We ran r²SCAN on Mg₄TaNbN₆ (Cm) (at 7.5 gigapascals) and found that its volume is 11.7 A^3/atom. We ran HSE12s+SOC on Au₃CuAg₂ (C2/m) (uniaxial [010] strain of +1.5%) and found that its volume is 16.7 A^3/atom. When ordered CdS₀.₂Se₀.₈ (I4̄) is calculated with PET-OMat-S (machine-learned potential), the volume is 29.1 A^3/atom. When ordered Cd₀.₂₅Zn₀.₇₅O (R3m) (biaxially strained by -1.6% in the (112̄0) plane) is calculated with r2SCAN+D3(BJ)-ATM, the volume is 12.5 A^3/atom. We ran HSE on Mo2WRu3Ni6 (C2/m) and found that its volume is 12.3 A^3/atom. When Ta₆C₅ (C2/m) is calculated with N12, the volume is 11.6 A^3/atom. When InAlTe3 (P21/m) is calculated with GGA-PBEsol, the volume is 34.3 A^3/atom. We ran GFN1-xTB (tight binding) on ordered In₀.₂₅Ga₀.₇₅P (R3m) and found that its volume is 23.2 A^3/atom. When Pt₂AgS₃ (P3̄m1) is calculated with r²SCAN, the volume is 18.7 A^3/atom. When Ba₂Ag₂SeTeF₂ (P4mm) (biaxially strained by +3% in the (100) plane) is calculated with PET-MAD-S 1.6 (machine-learned potential), the volume is 24.8 A^3/atom. When In₄Ga₃P₃As₄ (R3m) (uniaxial [0001] strain of -3%) is calculated with r²SCAN, the volume is 24.5 A^3/atom. We ran r²SCAN on MgCdZn2Te4 (P-42m) and found that its volume is 31.5 A^3/atom. We ran HSE on Cs2K2OAt2 (I4/mmm) and found that its volume is 43.1 A^3/atom. We ran MACE-MPA-0 (machine-learned potential) on MgPb2SSe2 (P-3m1) and found that its volume is 26.1 A^3/atom. When Te₄AsP₃I₄ (P3m1) is calculated with DFT-LDA, the volume is 28.9 A^3/atom. When Ag (Fm-3m) (+1.6% uniaxial strain along [111]) is calculated with SCC-DFTB (tight binding), the volume is 19.4 A^3/atom. In experiments on unstrained Ag (Fm-3m), the volume is 17.05 Å³/atom (293 K, diffraction). When VRu₂Zn (P4/mmm) (at 12 gigapascals) is calculated with HSE, the volume is 12.6 A^3/atom. When ZrAuInSn (Pmmm) is calculated with MS1, the volume is 20.5 A^3/atom. When Cu₂TlBSe₄ (I4̄) is calculated with rVV10, the volume is 22.2 A^3/atom. When Au₂AsPSe₈ (P1) is calculated with PET-MAD-S 1.6+D3(BJ) (machine-learned potential), the volume is 28.8 A^3/atom. When LuSb₂O₄Cl (P4/mmm) is calculated with HSE, the volume is 15.3 A^3/atom. We ran HISS on Ta₃Ir₄Cu (Pmmm) and found that its volume is 15.0 A^3/atom. We ran GGA-PBEsol on Ti₆HfSiC₄ (P6̄m2) and found that its volume is 12.5 A^3/atom. We ran GGA-PBEsol on Ba₂CuO₂Se (P4/mmm) and found that its volume is 19.5 A^3/atom. We ran r²SCAN on CaMoN₂ (P6₃/mmc) and found that its volume is 11.3 A^3/atom. We ran GGA-PBEsol on HfNbSi (Ima2) and found that its volume is 17.0 A^3/atom. When B4PBiSb2 (R3m) is calculated with HSE, the volume is 16.8 A^3/atom. We ran AM05 on NbPd₄ (I4/m) (biaxially strained by -1.5% in the (001) plane) and found that its volume is 14.7 A^3/atom. We ran HSE on PbCd₅Se₆ (R3) and found that its volume is 30.6 A^3/atom. We ran GGA-PBEsol on RuNi (Pmmn) and found that its volume is 12.0 A^3/atom. We ran r2SCAN+D3(BJ)-ATM on Hg₅SSeTe₃ (R3m) and found that its volume is 31.9 A^3/atom. When MnIrBr₆ (R3̄) is calculated with r2SCAN+rVV10, the volume is 25.0 A^3/atom.